DFT results

compound & symmetry & system & functional & remark & result & observed \\
\hline
chalcopyrite BeSiAs2 & I-42d & - & GLLB-SC & - & calculated band gap 1.77 eV & - \\
Nb2TaS2Se4 & P3m1, no. 156 & - & r2SCAN+rVV10 & without LO-TO splitting & highest zone-center phonon frequency 376 cm-1 & - \\
PdLaGe2Si & I4mm, no. 107 & - & HISS & - & volume 19.3 Å³/atom & - \\
Cu3RhHf2 & P4mm, no. 99 & under an applied pressure of 4 GPa & AM05 & - & density of states within about 0.2 eV of the Fermi level 0.495 states/eV per atom & - \\
ZnCd2SeTe2 & I-4m2, no. 119 & under +3.6% shear between [001] and [100] & PBEsol & - & energy relative to the unstrained cell 2.883 meV/atom; shear stress 0.855 GPa & - \\
SnWS2Se2 & P-3m1, no. 164 & - & HSE06 & - & density of states within about 0.2 eV of the Fermi level 0.209 states/eV per atom & - \\
WVNbTi & F-43m, no. 216 & - & HSE06 & - & density of states within about 0.2 eV of the Fermi level 1.292 states/eV per atom; mean Fermi velocity 4.608 10⁵ m/s & - \\
GaCuBeS3 & Cm, no. 8 & at the lattice parameters of BeCuGaSe3 & PBEsol & without LO-TO splitting & highest zone-center phonon frequency 454 cm-1 & - \\
Cu2CdPbS2Te2 & Fmm2 & at 2 GPa & r2SCAN & - & lowest optical phonon at the zone centre (negative if imaginary) 44.42 cm⁻¹ & - \\
IrFeLaSi2 & I-4m2, no. 119 & - & PBEsol & - & density of states within about 0.2 eV of the Fermi level 0.553 states/eV per atom; shear modulus (Hill average) 90.10 GPa; Young's modulus (Hill average) 224.0 GPa; elastic constant C11 271.1 GPa; elastic constant C12 110.0 GPa; elastic constant C13 93.23 GPa & - \\
C3GeSi10 & R3m, no. 160 & - & LDA & - & density of states within about 0.4 eV of the Fermi level 0.141 states/eV per atom & - \\
YLa3S6 & P3m1, no. 156 & (11-20) plane strained biaxially by -1.5%, remaining dimensions unchanged & PBEsol & - & energy relative to the unstrained cell 4.904 meV/atom; mean in-plane stress, positive in tension -2.189 GPa & - \\
Ti2P & P-62m, no. 189 & - & HISS & - & calculated band gap 0.00 eV & - \\
GaInLi2Se4 & I-4, no. 82 & ε_[001] = +3%, uniaxial & r2SCAN & - & energy relative to the unstrained cell 1.917 meV/atom; uniaxial stress, positive in tension 0.868 GPa & - \\
TiW4C5 & P-6m2, no. 187 & - & r2SCAN & doubtful: two programs disagree under PBEsol & net magnetic moment 0.06 μB/atom & - \\
BiNbO4 & Cmc21 & - & HSE06 & - & calculated smallest direct gap 3.983 eV; hole mass (harmonic mean over directions) 1.635 m_e & BiNbO4 (P-1): band gap 3.36 eV (powder, diffuse reflectance) \\
In4P3As & P3m1 & - & HISS & - & calculated smallest direct gap 1.410 eV & - \\
ordered Cd0.125Zn0.875Te & P3m1, no. 156 & - & PBEsol & - & elastic constant C13 27.41 GPa; elastic constant C33 96.86 GPa; elastic constant C44 17.85 GPa; Poisson's ratio (Hill average) 0.304; longitudinal speed of sound in a polycrystal 3.667 km/s; transverse speed of sound in a polycrystal 1.946 km/s & - \\
ZnIr3W2 & P4/mmm, no. 123 & - & PET-OMat-S (machine-learned potential) & - & volume 14.9 Å³/atom & - \\
InGeAsS & P3m1, no. 156 & - & HSE06+D3(BJ) & - & formation energy -0.33 eV/atom & - \\
ordered TaAs0.5P0.5 & Pmc21, no. 26 & - & PBEsol & - & elastic Debye temperature 381.9 K & - \\
NH4At & Imm2 & +2% biaxial strain in the (001) plane, other dimensions held & r2SCAN & - & lowest optical phonon at the zone centre (negative if imaginary) -107.7 cm⁻¹; mean electronic relative permittivity 3.014; long-wavelength refractive index (mean over directions) 1.736 & - \\
Ta3Te4 & P63/m, no. 176 & - & PBEsol & - & elastic constant C33 151.2 GPa; elastic constant C44 65.10 GPa; Poisson's ratio (Hill average) 0.232; longitudinal speed of sound in a polycrystal 3.691 km/s; transverse speed of sound in a polycrystal 2.182 km/s; elastic Debye temperature 245.8 K & - \\
InAlAsSb & Pmm2 & -3.6% biaxial strain in the (100) plane & GW (G0W0@HSE06) & - & calculated band gap 1.18 eV & - \\